First-principles data

FeNi₅ intermetallic (P3̄m1, no. 164) | EAM (force field) | lowest optical phonon at the zone centre (negative if imaginary): 68.01 cm⁻¹
rock-salt lithium bromide (Fm3̄m, no. 225) | HSE06@PBE | calculated smallest direct gap: 6.017 eV; vs observed: optical gap = 7.2 eV (lowest absorption peak)
PbSiGe₂ (Pmm2, no. 25), +0.8% uniaxial strain along [100] | TPSS | density of states within about 0.2 eV of the Fermi level: 0.067 states/eV per atom
Mg₂CdZnO₄ (magnesium cadmium zinc oxide) (C2/m, no. 12), +1% biaxial strain in the (100) plane | PBEsol | calculated smallest direct gap: 1.229 eV